Computed values

At the HISS level, the Y-Zn-Ga compound YZnGa5 (P4/mmm) shows a B0 of 68 GPa.

At the DFT (r2SCAN) level, Fr2Na3I2Br3 (C2/m) shows a mean first-shell distance at the Na site of 3.078 angstrom.

At the TPSS level, Pd3TeS3Se2 (Cm) (fixed Pt3TeS3Se2 cell) shows a near-Fermi-level density of states (DOS, window half-width ≈ 0.2 eV) of 0.392 states/eV per atom.

At the DFT (PBEsol) level, Al2InBNP3 (Cm) shows a B0 of 101 GPa.

At the SevenNet-l3i5 (machine-learned potential) level, BiScO2S (P4mm) shows a ΔEf of -1.98 eV atom⁻¹.

At the DFT (PBEsol) level, ordered Mg0.75Zn0.25O (Pm-3m) ((001) in-plane biaxial strain of +2%) shows a calculated band-gap energy of 1.96 eV.

At the MS1 level, the Nb-Rh-Co-Ni compound NbRhCo2Ni2 (Imm2) shows a calculated band-gap energy of 0.00 eV.

Experiment gives PbZrO3 (Pbam) at ambient pressure an electronic permittivity of 4.8 and a refractive index of 2.18 (at 589 nm, middle principal value). At the DFT (r2SCAN) level, lead zirconate (P21/m) (P = 12 GPa) shows a lowest optical phonon frequency at Γ (imaginary shown as negative) of 60.84 cm^-1, an average ε∞ of 6.028 and a directionally averaged long-wavelength refractive index of 2.455.

According to DFT (r2SCAN), LaNiGe (lanthanum nickel germanide) (I41md) has a ΔEf of -0.77 eV atom⁻¹.

According to DFT (PBEsol), Ti8NbVCo2 (I4/mmm) has a B0 of 144 GPa.

At the EAM (force field) level, the Co-Al compound CoAl5 (P4/mmm) shows a lowest optical phonon frequency at Γ (imaginary shown as negative) of 85.65 cm^-1.

In the lab, ZrSe2 (1T, P-3m1) at ambient pressure shows a band gap of 1.1 eV. According to r2SCAN0, zirconium diselenide (R-3m) (P = 1 GPa) has a calculated band-gap energy of 1.68 eV.

According to rVV10, Ca2CdI6 (C2/m) has a CBM effective mass of 0.31 mₑ.

According to PET-OMAD-S (machine-learned potential), the Ca-Au-Mg compound Ca2AuMg (P4/mmm) has a lowest optical phonon frequency at Γ (imaginary shown as negative) of 27.11 cm^-1.

When Si3N4 (beta, P63/m) at ambient pressure is measured, the highest zone-centre phonon is 1045 cm⁻¹ (ceramic, 300 K, micro-Raman). According to DFT (PBEsol), beta-silicon nitride (P = 3 GPa) (remark: without LO-TO splitting) has a highest optical phonon frequency at Γ of 1055 cm^-1.

According to DFT (r2SCAN), YScIn2N4 (yttrium scandium indium nitride) (P4mm) (-3% [001] uniaxial strain) has an atomic volume of 12.8 Å3/atom.